compound; space group; case; method; result; experiment
Sc2AlN3; Immm; -; DFT (LDA); atomic volume 10.0 Å3/atom; -
Mn3CrGeO7; P63; -; PBE+U; magnetic moment per atom 1.42 μB per atom; -
Sr4ZrTi3O12; Pmmm; at p = 4 GPa; DFT-PBEsol; "longest Ti bond length in the first coordination shell 1.974 Å; relative volume change -2.126 %"; -
B1 titanium monocarbide; -; at p = 6 GPa; DFT-PBEsol; density of states within about 0.2 eV of the Fermi energy 0.148 states/eV per atom; -
HfTi5C3N3; Cm; +1.2% biaxial strain in the (100) plane; DFT-r2SCAN; "longest N bond length in the first coordination shell 2.232 Å; lattice strain perpendicular to the (100) planes -0.554 %"; -
NaCl-type yttrium monosulfide; -; at p = 6 GPa; WC; "density of states within about 0.2 eV of the Fermi energy 0.413 states/eV per atom; average Fermi velocity 9.481 10⁵ m/s"; -
ScAl3N4; Cm; -; DFT-r2SCAN; hole effective mass (harmonic mean over directions) 2.739 m0; -
1T-palladium diselenide; -; -; rev-vdW-DF2; calculated VBM–CBM gap 0.00 eV; PdSe2 (layered pentagonal, Pbca): band gap = 0.5 eV (optical transmission and reflection)